1. C<sub>2</sub>O<sub>6</sub>Sn [C2]: SevenNet-l3i5 (machine-learned potential) cell volume per atom 10 Å³ per atom
2. rocksalt barium monosulfide [Fm-3m], biaxial ε<sub>∥</sub> = +0.5%, (001) plane: PBEsol cell volume per atom 32 Å³ per atom [expt.: unstrained BaS (Fm-3m): volume 32.58 Å³/atom (diffraction)]